Calculated properties

MACE-MPA-0 (machine-learned potential) run on NbW₂MoS₈ (P3m1), neutral sulfur vacancy (V_S) (site 5 of 8), 36-atom cell, μi = μi(pure element) (remark: doubtful: it includes the strain energy of another functional's geometry) finished: defect formation energy = 2.4 eV
PET-OMat-S (machine-learned potential) run on LaFe₂Ge₂ (I4/mmm) finished: formation energy from the elements = -0.5 eV atom⁻¹
optB88-vdW run on TlAlPAs (R3m), substitutional tin on the thallium site (Sn_Tl) (next to 1 As and 3 P), 1/8 substitution (remark: doubtful: it includes the strain energy of another functional's geometry) finished: substitution energy = -0.3 eV
DFT-PBEsol run on ordered Sn₀.₅Ge₀.₂₅Si₀.₂₅ (Pmm2), substitutional arsenic on the tin site (As_Sn) (next to 2 Ge and 2 Sn), doped with 6.25% arsenic (remark: doubtful) finished: average DOS within approximately ±0.4 eV of the Fermi level = 0.157 states/eV per atom
DFT-PBEsol run on orthorhombic-I HfO₂, (001) surface, d_slab = 10.1 Å finished: electron affinity χ = 3.9 eV; vs measured: HfO2 (phase not stated): electron affinity = 2.7 eV
DFT-PBEsol run on AgTaS3 (Cmcm), neutral Cu interstitial, 30-atom cell (remark: doubtful) finished: average DOS within approximately ±0.4 eV of the Fermi level = 0.130 states/eV per atom
PET-OMat-S (machine-learned potential) run on TiPtSi (I-4m2), neutral Pt vacancy, under -0.8% of biaxial strain in the (001) plane (on the ordered crystal's own axes), 24-atom cell, from the pure elements finished: defect formation energy = 3.4 eV
DFT-PBEsol run on MoSSe (P-3m1), isolated sheet, 5-layer finished: calculated minimum direct band gap = 1.628 eV
DFT-PBE run on PbFCl-type ZrOS, (100) surface, d_slab = 19.9 Å finished: surface energy γ = 0.7 J/m2
DFT-PBEsol run on HfTi3O8 (Cmmm), Nb substituting for Ti (site 1 of 2), 1 in 6 finished: net magnetic moment of the simulation cell (spin only) = 0.967 μ_B, largest local spin magnetic moment μ_spin = 0.168 μ_B
DFT (r2SCAN) run on ThGeTe (I4/mmm), Cl substituting for Te, 1 in 10 finished: a-axis length = 4.209 Å, lattice parameter c = 18.46 Å, avg. dopant–NN distance (9 neighbors) = 3.510 Å, per-atom volume change ΔV/V0 = -0.798 %
DFT (r2SCAN) run on W2MoGe2Si4 (Fmm2), V substituting for W (next to 2 Ge and 8 Si), 1 in 6 finished: average DOS within approximately ±0.4 eV of the Fermi level = 0.209 states/eV per atom
DFT (LDA) run on PdS₂ (Pbca), neutral palladium vacancy (V_Pd), periodic cell with 24 atoms finished: avg. 1NN radial relaxation around the defect (+ outward, − inward) = 0.066 Å, maximum host-atom displacement = 0.224 Å
DFT (r2SCAN) run on Hf₂Nb₄B₃C₂ (C2) finished: average DOS within approximately ±0.4 eV of the Fermi level = 0.337 states/eV per atom
DFT-PBE run on In₄PN₃ (P-43m) finished: ρ = 6.006 g/cm^3, average nearest-neighbor distance = 2.263 Å, a-axis length = 5.279 Å, mean nearest-neighbour (NN) distance of phosphorus for a coordination number of 4 = 2.458 Å, mean nearest-neighbour (NN) distance of nitrogen for a coordination number of 4 = 2.235 Å
DFT (LDA) run on MnGa, (110) slab, approximately 9 Å thick, {100} in cubic notation finished: average DOS within approximately ±0.2 eV of the Fermi level = 0.657 states/eV per atom, spin polarisation of the electronic states near the Fermi level = -7.87 %, largest local spin magnetic moment μ_spin = 2.453 μ_B
MACE-MPA-0 (machine-learned potential) run on CoNiB (Fmmm) (remark: without LO-TO splitting) finished: top zone-centre optical mode = 511 cm⁻¹
vdW-DF-cx run on Ti2Br3Cl5 (P1) finished: formation energy from the elements = -1.8 eV atom⁻¹
DFT-PBE run on In2GaAl3P2N4 (P1) finished: ρ = 4.548 g/cm^3, average nearest-neighbor distance = 2.048 Å, a-axis length = 5.663 Å, b = 6.034 Å, lattice parameter c = 6.088 Å, mean nearest-neighbour (NN) distance of nitrogen for a coordination number of 4 = 2.033 Å
DFT-PBEsol run on BSb, substitutional germanium on the boron site (Ge_B) in a sheet, 1/16 substitution finished: a-axis length = 3.720 Å, z_max − z_min of the atomic positions = 1.617 Å, avg. dopant–NN distance (3 neighbors) = 2.645 Å, per-atom area change ΔA/A0 = 0.437 %
DFT (LDA) run on ilmenite-type NaNbO₃ (R-3) finished: calculated band gap = 4.0 eV; vs measured: NaNbO3 (Pbcm): band gap = 3.78 eV (295 K, spectroscopic ellipsometry)
PET-OMat-S (machine-learned potential) run on TaW₅ (P2/m) finished: formation energy from the elements = -0.1 eV atom⁻¹
DFT-PBEsol run on Nb2WRuN3 (Imm2) finished: a-axis length = 4.218 Å, b = 4.252 Å, lattice parameter c = 8.686 Å, ρ = 10.93 g/cm^3, average nearest-neighbor distance = 2.117 Å, smallest interatomic separation = 2.073 Å
PET-OMat-S (machine-learned potential) run on ordered Ge₀.₅SiSn₀.₅C (P3m1), neutral germanium vacancy (V_Ge) (site 2 of 2), 48-atom cell, μi = μi(pure element) finished: defect formation energy = -0.4 eV
HSE06@PBE run on Tl₃AsSe₂S (Cm), (010) surface, d_slab = 14.4 Å finished: calculated band gap = 1.6 eV
DFT-PBE run on In (Im-3m), (001) surface, 9.5 Å film finished: average nearest-neighbor distance = 3.238 Å, distance between the top and bottom atomic planes of the slab = 7.190 Å, smallest interatomic separation = 3.221 Å
DFT-PBEsol run on TiO₂ (Pnma), substitutional nitrogen on the oxygen site (N_O) (2-fold site), doped with 6.25% nitrogen (remark: doubtful) finished: largest local spin magnetic moment μ_spin = 0.509 μ_B
DFT-PBE run on GaAl₂N₃ (P3m1), neutral nitrogen vacancy (V_N) (site 5 of 6), 48-atom cell, μi = μi(pure element) finished: defect formation energy = 5.6 eV
AM05 run on Ti₄CN (F222) (remark: doubtful: it includes the strain energy of another functional's geometry) finished: mixing enthalpy with respect to I41/amd Ti₂N and I41/amd Ti₂C = -8.178 meV per atom
DFT (r2SCAN) run on Pb₂NiWO₆ (Fm-3m) finished: formation energy from the elements = -1.7 eV atom⁻¹
DFT (r2SCAN) run on MnCu₂ (P-3m1), (0001) surface, d_slab = 12.5 Å (remark: doubtful) finished: vacuum work function = 5.1 eV
DFT-PBE run on ZrSi₄GeN₈ (I-4) finished: Γ-point frequency of the computational cell's topmost phonon branch = 914.9 cm⁻¹